{"formula": "Al2B2N3Sb", "sg": "#156", "xc": "PBE+D3(BJ)", "cell volume per atom [Å³ per atom]": 14.1}
{"formula": "Br2ClCsPb", "sg": "#123", "xc": "PET-OMAD-S (machine-learned potential)", "cell volume per atom [Å³ per atom]": 38.9}
{"formula": "Ge4SiSn", "sg": "#156", "case": "(11-20) in-plane biaxial strain of -2.25%", "xc": "PBE", "cell volume per atom [Å³ per atom]": 24.4}
{"formula": "AgPtCu", "sg": "P3m1", "xc": "PET-OMat-S (machine-learned potential)", "cell volume per atom [Å³ per atom]": 15.0}
{"formula": "Al5InN6", "sg": "#10", "xc": "PBE", "cell volume per atom [Å³ per atom]": 9.2}
{"formula": "Na2In2GeS6", "sg": "Cc", "xc": "PBEsol", "cell volume per atom [Å³ per atom]": 25.2, "observed": "volume 25.07 Å³/atom (293 K, diffraction)"}
{"formula": "InGaS2", "sg": "P-3m1", "case": "-0.75% biaxial strain in the (0001) plane", "xc": "PBE+D3(BJ)", "cell volume per atom [Å³ per atom]": 23.6}
{"formula": "IrO4Ti", "sg": "#65", "case": "+0.5% uniaxial deformation along [001]", "xc": "PBEsol", "cell volume per atom [Å³ per atom]": 10.6}
{"formula": "AgGaSn", "sg": "#107", "case": "(001) in-plane biaxial strain of -1%", "xc": "MACE-MPA-0 (machine-learned potential)", "cell volume per atom [Å³ per atom]": 21.5}
{"formula": "B2 AlRu", "xc": "r2SCAN", "cell volume per atom [Å³ per atom]": 13.3, "observed": "volume 13.39 Å³/atom (diffraction)"}
{"formula": "Ca2Cl2O2Zn", "sg": "#139", "case": "5 GPa", "xc": "PBEsol", "cell volume per atom [Å³ per atom]": 15.1}
{"formula": "HfO5W", "sg": "#31", "case": "2.5 GPa", "xc": "PET-MAD-S 1.6 (machine-learned potential)", "cell volume per atom [Å³ per atom]": 14.0}
{"formula": "rutile SnO2", "sg": "P42/mnm", "xc": "PBE", "cell volume per atom [Å³ per atom]": 12.6, "observed": "volume 11.92 Å³/atom (diffraction)"}
{"formula": "B20 AlPt", "sg": "#198", "xc": "SevenNet-l3i5 (machine-learned potential)", "cell volume per atom [Å³ per atom]": 14.9}
{"formula": "AlLaO6PbTi", "sg": "#216", "xc": "MACE-MPA-0 (machine-learned potential)", "cell volume per atom [Å³ per atom]": 11.8}
{"formula": "ordered In0.5Ga0.5P0.5Sb0.5", "sg": "#156", "xc": "PBEsol", "cell volume per atom [Å³ per atom]": 26.9}